Computed values

HfTa₃C₂ (C2/m) | LDA | computed band gap: 0.00 eV
Ag2CdGeSTe3 (Cm) | PBEsol+D3(BJ) | computed band gap: 0.00 eV
(100)-oriented YInSe₃ surface (P2₁/m), 20.9 Å film | HSE06 | computed band gap: 2.48 eV
Al₂S₂Se (C2/m) | HSE06+D3(BJ) | computed band gap: 2.87 eV
CuAgB₂S₄ (I4̄) | DD-RSH-CAM | computed band gap: 3.26 eV
Hf₄SnS₁₀ (C2/m) | r2SCAN+D3(BJ) | computed band gap: 1.12 eV
ThCrS3 (Pnma), (001) surface, 5.8 Å film | rVV10+SOC (remark: not the ground state) | computed band gap: 0.00 eV
BaYb₂NiO₅, (100) surface slab, about 7 Å thick | PBEsol+SOC (remark: 4f levels left out) | computed band gap: 0.00 eV
Au₂Al, (001) surface slab, about 11 Å thick, with Ag for the outermost Au | r²SCAN | computed band gap: 0.00 eV
(110)-oriented HfTiMoNi surface (F4̄3m), 6.6 Å film | HSE06 | computed band gap: 0.00 eV
Pt₁₂GaPbAl₂ (I4/mmm) | mBEEF | computed band gap: 0.00 eV
(100)-oriented ordered In₀.₅Ga₀.₅N surface (Pmc2₁), 8.3 Å film | HSE12 | computed band gap: 2.05 eV; vs measured: In0.5Ga0.5N (alloy, wurtzite, P63mc): band gap = 1.75 eV (film, 295 K, optical absorption)